Simulation summary

Mg2CuZn3 in R-3m, (01-15) surface by DFT-r2SCAN → vacuum work function 4.10 eV
Sr16PdCr7W8O48 in P-1 by r2SCAN+U → largest local moment 2.39 μB, magnetization 0.17 T, lowest energy among non-FM spin configurations, referenced to FM -85 meV per magnetic atom
cesium uranate (Cs2UO4) in Cmmm by r2SCAN+rVV10 → volume per atom 21.1 Å3/atom
Pr7BiO8I8 in P4mm by DFT-r2SCAN → formation energy per atom -2.70 eV/atom
antimony trioxide (Sb2O3) in P2_1/c by r2SCAN+rVV10 → crystal density 5.60 g/cm³, ΔE vs. competing phases 21 meV per atom, cohesive energy 4.22 eV/atom; vs lab value: Sb2O3 (orthorhombic, Pccn): density 5.7 g/cm³ (approximate); Sb2O3 (phase not stated): cohesive energy 4.14 eV per atom (heats of formation)
TlCO3 (0001) surface in R-3 by r2SCAN+rVV10 → E_vac − E_VBM (semilocal DFT) 5.74 eV, semilocal electron affinity χ = E_vac − EC 3.57 eV
lead titanate (PbTiO3) in R-3 by r2SCAN+U+rVV10 → volume per atom 15.3 Å3/atom; vs lab value: PbTiO3 (P4mm): volume 12.62 Å³/atom (298 K, diffraction)
copper tungsten sulfide (Cu2WS4) in P-42m by DFT-r2SCAN → ΔE vs. competing phases 10 meV per atom
lanthanum manganese titanium oxide (LaMnTi2O6) in P4_2/nmc by DFT-r2SCAN → volume per atom 11.4 Å3/atom
MgWSiN4 in R3 by DFT-r2SCAN → net magnetic moment μ 0.00 μB/atom
strontium hafnium oxide (SrHf2O5) in Amm2 by DFT-r2SCAN → bulk modulus 174 GPa
ZrGa intermetallic in Cmcm, (101) face by DFT-r2SCAN → vacuum work function 4.44 eV
FeNiSb6 in Pn-3 by DFT-r2SCAN → modulus of rigidity 62 GPa, Young's modulus 151 GPa
magnesium technetium nitride (Mg5Tc2N8) in Pm, compare: mixture by RPBE → RPBE band gap 1.80 eV
bismuth gold telluride (BiAuTe) in P2_13, (210) face by DFT-r2SCAN → vacuum work function 4.54 eV
Ta8AsS in C2/m by DFT-r2SCAN → net magnetic moment μ 0.00 μB/atom
protactinium nickel copper silicide (Pa2Ni8CuSi) in Pmmm by DFT-r2SCAN → crystal density 10.68 g/cm³, ΔE vs. competing phases 21 meV per atom, cohesive energy 5.33 eV/atom, D(EF) 0.62 per eV per atom
cesium hexafluorovanadate(V) (CsVF6) in R-3 by DFT-r2SCAN → formation energy per atom -3.13 eV/atom
Cd4S7 in R3 by DFT-r2SCAN → modulus of rigidity 20 GPa, Young's modulus 53 GPa
Zr18O4N17 in C2/m, (001) surface by DFT-r2SCAN → vacuum work function 4.64 eV
cesium magnesium aluminum hydride (CsMgAlH6) in Imma by DFT-r2SCAN → net magnetic moment μ 0.00 μB/atom
Au18Al17PS36 in P-3m1 by B3LYP → theoretical band gap 2.54 eV
MgPd5Au6 intermetallic in P-3m1 by DFT-r2SCAN → volume per atom 16.3 Å3/atom
LiCuMgSnS4 in I-4, Ni on Cu's site by the study of a defect (r2SCAN, against HSE06's band edges) → defect formation energy (DFE) with EF at the center of the band gap, under defect-favoring growth conditions 0.71 eV